First-principles data

Compound	Space group	Case	Functional	Remark	Result	experimental value
Sn2SSe3	P21/m	sheet, 3 layers	PET-OMAD-S+D3(BJ) (machine-learned potential)	-	cleavage energy 0.61 J/m²	-
cinnabar-type mercury(II) telluride	-	(10-10) facet, 11.0 Å slab	PET-OMAD-S (machine-learned potential)	-	surface energy 0.25 J/m²	-
TiIrSi2	P21/m, No. 11	(010) facet, 8.0 Å slab	PBEsol	-	surface energy 1.56 J/m²	-
TiMoN	P31m, No. 157	neutral N vacancy (V_N) (site 2 of 2), 27-atom host supercell, chemical potentials taken from the elemental phases	LDA	doubtful: it includes the strain energy of another functional's geometry	formation energy 4.96 eV	-
GeSiN2O	Cc	neutral Ge-on-Si antisite, 30-atom cell	HSE06@PBE	-	theoretical widest gap near the Fermi level 5.427 eV; theoretical gap between filled and empty levels 5.427 eV	-
HfTiSe4	-	La incorporated on the Hf sublattice (La_Hf) in a sheet, 1 out of 6	PET-OMAD-S (machine-learned potential)	-	substitution energy 0.54 eV	-
orthorhombic dicadmium stannate	-	-	PET-MAD-S 1.6 (machine-learned potential)	-	volume 12.7 Å³ per atom	volume 12.51 Å³/atom (diffraction)
HfZrTi2Ge4Si4	C2, No. 5	-	PBEsol	-	density of states within about 0.4 eV of the Fermi level 0.353 states/eV per atom	-